Simulation summary

pyrochlore Cd2Sb2O7; PET-OMAD-S+D3(BJ) (machine-learned potential); volume: 12.3 Å³ per atom
tetragonal IrRh in P4/mmm, tetragonal; PET-OMat-S (machine-learned potential); volume: 14.3 Å³ per atom
In2AsN in P4/mmm; LDA; volume: 17.5 Å³ per atom
trigonal Ru3Si2 in P-3m1, trigonal; SCAN; volume: 13.6 Å³ per atom
tetragonal Cu4TiTe4 in I-42m, tetragonal, at 2 GPa; PET-OMAD-S (machine-learned potential); volume: 22.4 Å³ per atom
trigonal CdZn2S3 in P3m1, trigonal, +2.4% biaxial strain in the (11-20) plane; PET-OMAD-S (machine-learned potential); volume: 21.6 Å³ per atom
BaPtZnIn in R3m, -0.75% uniaxial strain along [0001]; r2SCAN+SOC; volume: 26.5 Å³ per atom
rhombohedral BaCrF6 in R-3m, rhombohedral, -0.5% biaxial strain in the (0001) plane; MACE-MPA-0 (machine-learned potential); volume: 15.1 Å³ per atom [expt.: unstrained BaCrF6 (R-3m): volume = 13.83 Å³/atom (diffraction)]
tetragonal In2SnS in I-42d, tetragonal; OFR2; volume: 30.5 Å³ per atom
trigonal La2O2Se in P-3m1, trigonal, at 1 GPa; r2SCAN; volume: 20.5 Å³ per atom [expt.: La2O2Se (P-3m1) at ambient pressure: volume = 20.44 Å³/atom (diffraction)]
TiSiC2 in P63mc; r2SCAN; volume: 11.7 Å³ per atom
tetragonal CaCdSi in P4/nmm, tetragonal; PBEsol; volume: 22.4 Å³ per atom
orthorhombic Cu2SiS3 in Cmc21, orthorhombic; WC; volume: 17.2 Å³ per atom
anatase TiO2, -1% biaxial strain in the (100) plane; r2SCAN; volume: 11.3 Å³ per atom [expt.: unstrained TiO2 (I41/amd): volume = 11.35 Å³/atom (298 K, diffraction)]
CsNaI2 in P4/nmm; optB86b-vdW; volume: 46.2 Å³ per atom
BaTiAsPS8 in P3; PET-OMAD-S+D3(BJ) (machine-learned potential); volume: 20.2 Å³ per atom
rhombohedral LaScO3 in R-3, rhombohedral; HSE06; volume: 14.3 Å³ per atom [expt.: LaScO3 (Pnma): volume = 13.31 Å³/atom (diffraction)]
rhombohedral Na3WO3F3 in R3, rhombohedral, +2.4% uniaxial strain along [0001]; PET-MAD-S 1.6 (machine-learned potential); volume: 13.3 Å³ per atom
trigonal Ca2ZnO3 in P-3m1, trigonal; rigid-ion Morse (force field); volume: 12.1 Å³ per atom
monoclinic PdP2 in C2/c, monoclinic, -0.8% uniaxial strain along [001]; HSE06; volume: 16.6 Å³ per atom
Ti2Co in I4/mmm, at 8 GPa; r2SCAN+rVV10; volume: 13.6 Å³ per atom [expt.: Ti2Co (Fd-3m) at ambient pressure: volume = 12.70 Å³/atom (diffraction)]
orthorhombic InTeS in Cmcm, orthorhombic, at 1.5 GPa; r2SCAN; volume: 25.9 Å³ per atom
orthorhombic CsK2Br3 in Immm, orthorhombic; mBEEF; volume: 41.3 Å³ per atom
monoclinic Ba2LaTaO6 in C2/m, monoclinic, at 10 GPa; r2SCAN; volume: 15.1 Å³ per atom